ordered GdI<sub>0.5</sub>Cl<sub>2.5</sub> (Pm) was studied in an estimate of Ce³⁺'s light (PBEsol ΔSCF and a learned potential's force constants), where its Ce(III) luminescence Stokes shift (est.) equals 0.25 eV and its estimated PL linewidth of each Ce(III) doublet component at T = 300 K equals 192 meV.